{"formula": "rutile-type CrO2", "case": "V_O⁰, 24-atom cell, O-rich", "xc": "PBEsol", "formation energy E_f [eV]": 3.4}
{"formula": "ordered Cd0.5Zn0.5GeO3", "sg": "R3, #146", "xc": "PBE", "m_h* (harmonic average over directions) [m0]": 2.939, "Voigt–Reuss–Hill shear modulus [GPa]": 42.94, "Young's modulus (Voigt–Reuss–Hill average) [GPa]": 112.2, "single-crystal elastic constant C11 [GPa]": 275.4, "single-crystal elastic constant C12 [GPa]": 114.6, "single-crystal elastic constant C13 [GPa]": 32.22}
{"formula": "BiO2Y2", "sg": "I4/mmm, #139", "case": "V_Y⁰, under -0.75% of biaxial strain in the (001) plane (on the ordered crystal's own axes), 25-atom cell", "xc": "r²SCAN+SOC", "N(E) within ~0.4 eV of E_F [states/eV per atom]": 0.220}
{"formula": "Sn3GeO8", "sg": "Immm", "case": "F substituting for O (site 1 of 3), 1 in 16", "xc": "r²SCAN", "a [angstrom]": 6.344, "cell length b [angstrom]": 6.622, "c-axis length [angstrom]": 6.739, "average bond length at the dopant site (3 nearest neighbors) [angstrom]": 2.203, "volume change per atom [%]": 3.132}
{"formula": "γ''-FeN(110) surface", "case": "10.5 Å film", "xc": "PBE", "γ_surf [J m-2]": 1.5}
{"formula": "GaN4Sc2Y", "sg": "Pmmm, #47", "case": "V_Ga⁰, 32-atom cell, from the pure elements", "xc": "AM05", "remark": "doubtful: it includes the strain energy of another functional's geometry", "formation energy E_f [eV]": 5.7}
{"formula": "LiNiOS", "sg": "P3m1", "case": "(11-20) surface, 6.0 Å film", "xc": "PBEsol", "electron work function [eV]": 5.0}
{"formula": "GeMgN2(11-20) surface", "sg": "P3m1, #156", "case": "4.8 Å film", "xc": "HSE06", "computed bandgap energy [eV]": 2.0, "measured": "GeMgN2 (Pna21): band gap = 4.28 eV (film, optical transmittance)"}
{"formula": "wurtzite CSi", "case": "V_C⁰, 36-atom cell", "xc": "PBEsol", "average nearest-neighbor outward relaxation at the defect site [angstrom]": -0.028, "maximum displacement of a host atom from its unrelaxed position [angstrom]": 0.039}
{"formula": "Si4TiW(110) surface", "sg": "F222, #22", "case": "6.0 Å film", "xc": "optB86b-vdW", "N(E) within ~0.2 eV of E_F [states/eV per atom]": 0.623}
{"formula": "AlGa2O12P3", "sg": "C2, #5", "xc": "PBE", "ΔH_f [eV per atom]": -2.3}
{"formula": "CdO3Sn(001) surface", "sg": "Pnma, #62", "case": "5.6 Å film", "xc": "PBE", "γ_surf [J m-2]": 1.0}
{"formula": "ZrPtSe3Te", "sg": "P3m1", "case": "neutral Se-on-Pt antisite, 24-atom cell, from the pure elements", "xc": "PET-OMAD-S (machine-learned potential)", "remark": "doubtful: it includes the strain energy of another functional's geometry", "formation energy E_f [eV]": 1.6}
{"formula": "VWCo2Si2", "sg": "Pmc21", "case": "(010) surface, 13.6 Å film", "xc": "r²SCAN", "electron work function [eV]": 4.5}
{"formula": "Se4TaTe4W3", "sg": "P3m1, #156", "case": "V_Se⁰ (site 3 of 4), 36-atom cell, from the pure elements", "xc": "r²SCAN+rVV10", "formation energy E_f [eV]": 3.5}
{"formula": "Al3Cu2(0001) surface", "sg": "P-3m1, #164", "case": "5.1 Å film", "xc": "revPBE", "remark": "doubtful: the k-mesh, or the interpolation on it, may be too coarse", "N(E) within ~0.2 eV of E_F [states/eV per atom]": 0.355}
{"formula": "CV2", "sg": "P-3m1", "xc": "PBEsol", "a [angstrom]": 2.859, "c-axis length [angstrom]": 4.478, "measured": "a = 2.906, c = 4.597 Å (Mo2C type, pseudohexagonal)"}
{"formula": "CuO3Sr2", "sg": "Immm, #71", "xc": "RPBE", "N(E) within ~0.4 eV of E_F [states/eV per atom]": 0.140}
{"formula": "ordered Na0.5Li0.5TaO3", "sg": "R3, #146", "xc": "rSCAN", "m_h* (harmonic average over directions) [m0]": 2.748}
{"formula": "ThCr2Si2-type Co2LaP2(101) surface", "case": "10.6 Å film", "xc": "PBE", "electron work function [eV]": 4.2}
{"formula": "InS3Sb3Te3", "case": "nanosheet", "xc": "PBE", "remark": "doubtful", "ionization energy [eV]": 5.5}
{"formula": "ordered TaW0.5Mo0.5S4", "sg": "Cm, #8", "xc": "PBE+D3(BJ)", "ΔH_f [eV per atom]": -1.1}
{"formula": "ordered Zr0.75Ti0.25PdSn", "sg": "P-43m, #215", "xc": "PBEsol", "conduction-band effective mass [m0]": 0.59}
{"formula": "rock-salt SnP", "sg": "Fm-3m", "xc": "PET-OMAD-S (machine-learned potential)", "Voigt–Reuss–Hill shear modulus [GPa]": 43.33, "Young's modulus (Voigt–Reuss–Hill average) [GPa]": 109.7, "single-crystal elastic constant C11 [GPa]": 175.2, "single-crystal elastic constant C12 [GPa]": 29.45, "single-crystal elastic constant C44 [GPa]": 30.16, "Voigt-Reuss-Hill Poisson ratio ν_VRH": 0.266}